First-principles data

Crystal; Symmetry; Case; measured; Theory; Result
LuPb3SeZr4; P-31m, trigonal; -; -; r²SCAN; bulk modulus B0 100 GPa
AcOI; P4/nmm; -; -; GGA-PBE; "theoretical density 6.43 g/cm³; atomization energy per atom 5.48 eV per atom"
NiHfF6; R-3; element: Ni; -; PBEsol+U+V (U and V by linear response); maximum local magnetic moment (PBEsol+U+V) 1.76 Bohr magnetons
Ba2CsInO9Pa2; P-3m1, trigonal; -; -; HSE; calculated bandgap energy 5.08 eV
collinsite (Ca2Mg(PO4)2·2H2O); -; -; density 2.955 g/cm³ (collinsite, single crystal, calculated from X-ray cell); r2SCAN+rVV10; "theoretical density 3.01 g/cm³; energy relative to the most stable decomposition products -12 meV per atom; atomization energy per atom 5.18 eV per atom"
CsFe2O4Rb; I-4, tetragonal; -; -; r²SCAN; calculated bandgap energy 2.73 eV
CrO2Tl; P2_1/m, monoclinic; -; -; r2SCAN+rVV10; atomic volume 15.7 A^3/atom
LiLu2NbO6; P-1; -; -; HSE; calculated bandgap energy 5.52 eV
Ga4Na; I4/mmm, tetragonal; -; volume 19.96 Å³/atom (diffraction); r2SCAN, at 300 K with vibrations; V(300 K) from r2SCAN with phonon contributions 20.01 A^3/atom
Hf8La5Lu3O28; C2, monoclinic; -; -; r2SCANh; calculated bandgap energy 5.36 eV
As4Ge3Tc3; R-3m, rhombohedral; -; -; r2SCAN+rVV10; atomic volume 16.7 A^3/atom
CGe3Lu5; P6_3/mcm, hexagonal; -; -; r²SCAN; formation energy -0.84 eV per atom
BeCu4Sc; P-6m2, hexagonal; -; -; r²SCAN; "theoretical density 6.50 g/cm³; energy relative to the most stable decomposition products 84 meV per atom; atomization energy per atom 4.02 eV per atom; Fermi-level density of states 0.60 per eV per atom"
PrTiO2N; Pna21; -; -; GGA-PBE; "theoretical density 6.27 g/cm³; energy relative to the most stable decomposition products 39 meV per atom"
MgAl2H8; P-3m1; -; -; r2SCAN+rVV10; magnetic moment 0.00 μ_B/atom
CdLi3; Pm-3m, cubic; -; -; r²SCAN; atomic volume 18.5 A^3/atom
HfInPt2; P6_3/mmc, hexagonal; -; -; r²SCAN; formation energy -0.84 eV per atom
TiMn6Sn6; P6/mmm; -; -; the learned potential PET-OMATPES, at its own relaxed structure and not DFT's; "MLIP-relaxed volume 19.61 A^3/atom; ML-potential energy of formation for structures optimised with the same potential 0.051 eV per atom; ML-potential decomposition energy (negative if stable, all structures relaxed with the same potential) 222 meV per atom"
cobalt tetraboride; Pnnm, orthorhombic; -; -; r²SCAN; calculated bandgap energy 0.00 eV
ordered Mg0.25Zn0.75Pt; P4/mmm, tetragonal; -; -; r²SCAN; formation energy -0.71 eV per atom
AlH6Nd; R-3m, rhombohedral; -; -; r²SCAN; "theoretical density 4.00 g/cm³; energy relative to the most stable decomposition products -12 meV per atom"
K2Fe5S6; F222; -; -; r²SCAN; "theoretical density 3.11 g/cm³; energy relative to the most stable decomposition products 10 meV per atom; atomization energy per atom 4.12 eV per atom"
C2HoMn; Amm2, orthorhombic; -; -; r²SCAN; formation energy -0.38 eV per atom
AgI3Li2; P-3m1, trigonal; -; -; optB86b-vdW; formation energy -0.88 eV per atom
BaCr2Se2; I4/mmm, tetragonal; -; -; r²SCAN; calculated bandgap energy 0.05 eV
Co2FeNb; Fm-3m, cubic; -; -; r²SCAN; formation energy -0.12 eV per atom
Co2Pd2Pt; I4/mmm, tetragonal; -; -; r²SCAN; "largest atomic magnetic moment 2.23 Bohr magnetons; net magnetization 0.89 T; unsigned degree of spin polarisation at EF 58 %; magnetic energy difference ΔE = E_other − EFM (lowest-energy other order) 30 meV per magnetic atom"
Fe4LiS5; P2/c, monoclinic; -; -; r²SCAN; formation energy -0.68 eV per atom
C4Nb2TiW; P3m1, trigonal; -; -; r²SCAN; formation energy -0.57 eV per atom
Cs4I2Pt; Fd-3m, cubic; -; -; GGA-PBE; magnetic moment 0.00 μ_B/atom
Cs2SnSbAs; Ima2; -; -; r²SCAN; "theoretical density 4.34 g/cm³; energy relative to the most stable decomposition products 10 meV per atom; atomization energy per atom 2.55 eV per atom"
B2O9S2; C2, monoclinic; -; -; r2SCAN+rVV10; "G 42 GPa; elastic modulus (E) 94 GPa"